Calculated properties

## BeMn4Se2Te3 (Cm), on the lattice of BeCd4Se2Te3
PBEsol+DMFT results
maximum dynamically screened moment of a d shell in the paramagnetic state: 4.861 Bohr magnetons
highest instantaneous on-site magnetic moment of the d electrons: 4.875 Bohr magnetons

## HfS3 (P2_1/m, monoclinic), +2% uniaxial strain along [100]
PET-OMat-S+D3(BJ) (machine-learned potential) results
V/N: 20.1 Å3/atom

## Mg4Sc4CoNi (Cmmm, orthorhombic)
r2SCAN results
V/N: 20.3 Å3/atom

## FePb (Cmmm, orthorhombic)
HISS results
DOS near EF (about ±0.4 eV): 0.302 states/eV per atom
spin polarisation of the electronic states near the Fermi level: 8.80 %
maximum atom-resolved spin moment: 3.137 Bohr magnetons

## Mo6RuAlC4 (P-6m2, hexagonal)
PBEsol results
V/N: 12.0 Å3/atom

## BiAsTe3 (Cm, monoclinic)
PET-OMat-S+D3(BJ) (machine-learned potential) results
remark: without LO-TO splitting
highest Γ-point phonon frequency: 200 cm^-1

## B20 RuGe
SOGGA results
lowest zone-center optical phonon frequency (negative if imaginary): 121.7 cm^-1

## Li3TaSe2Te2 (Cmm2, orthorhombic), +1.5% uniaxial strain along [010]
r2SCAN results
unit-cell edge length a: 8.721 Å
unit-cell edge length b: 9.600 Å
c-axis length: 6.443 Å
crystal density: 3.786 g cm⁻³
mean distance to the closest neighbouring atom: 2.531 Å
shortest Li–X distance (X in the first shell): 2.597 Å

## HfCuGa (P-6m2, hexagonal)
LDA results
V/N: 15.3 Å3/atom

## AgAuS2 (C2/m, monoclinic), +1% uniaxial strain along [100]
HSE06+D3(BJ) results
remark: without LO-TO splitting
highest Γ-point phonon frequency: 350 cm^-1

## γ′-Fe4N
r2SCAN results
unit-cell edge length a: 3.793 Å
crystal density: 7.221 g cm⁻³
mean distance to the closest neighbouring atom: 2.054 Å
average distance from Fe to its 2 nearest neighbors: 2.093 Å
measured: a = 3.797 Å (γ' (cubic)), density = 7.21 g/cm³ (roaldite, γ')

## Mg4Se3Te (Cm, monoclinic)
r2SCAN results
theoretical bandgap: 2.67 eV

## TiNb5 (Cmmm, orthorhombic), at 10 GPa
r2SCAN results
maximum first-shell Ti–neighbour separation r_max: 2.821 Å
change in cell volume: -5.431 %

## Ag4Cu (Immm, orthorhombic)
HSE06 results
V/N: 16.7 Å3/atom

## Gd2Co2Si5Ge (Amm2, orthorhombic)
HSE03 results
theoretical bandgap: 0.00 eV

## Rb2AsOF5 (I4mm), +0.5% biaxial strain in the (110) plane
HSE06+BSE results
EB of the lowest-lying direct exciton: 2.934 eV

## AgInZrSe3 (P2_1/m, monoclinic)
PET-OMat-S (machine-learned potential) results
formation energy: -0.78 eV per atom

## MgSe (P42/mnm)
r2SCAN+rVV10 results
V/N: 27.0 Å3/atom

## Cs3Au3P2 (R-3m)
HSE06 results
theoretical minimum direct band gap: 1.884 eV

## BaTl2Te4 (Cccm, orthorhombic)
TM results
V/N: 37.3 Å3/atom

## Ti2Sn (P-62m, hexagonal)
r2SCAN results
V/N: 18.6 Å3/atom
measured: Ti2Sn (P63/mmc): volume = 17.81 Å³/atom (diffraction)

## Y4Al3GaO12 (P-1, triclinic)
LDA results
theoretical minimum direct band gap: 5.790 eV

## W3Cr (Fm-3m, cubic)
SevenNet-l3i5 (machine-learned potential) results
polycrystalline longitudinal sound velocity: 4.874 km/s
aggregate shear-wave velocity VS: 1.938 km/s
Debye temperature from elastic wave velocities: 265.0 K

## skippenite (Bi2Se2Te) (R-3m), -0.75% biaxial strain in the (0001) plane
r2SCAN+D3(BJ) results
unit-cell edge length a: 4.201 Å
c-axis length: 30.06 Å
crystal density: 7.627 g cm⁻³
mean distance to the closest neighbouring atom: 2.935 Å
shortest Bi–X distance (X in the first shell): 2.862 Å
maximum first-shell Bi–neighbour separation r_max: 3.227 Å
measured: unstrained Bi2Se2Te (skippenite, R-3m): density = 7.94 g/cm³ (calculated from X-ray cell); unstrained Bi2Se2Te (tetradymite type, R-3m): a = 4.218, c = 29.24 Å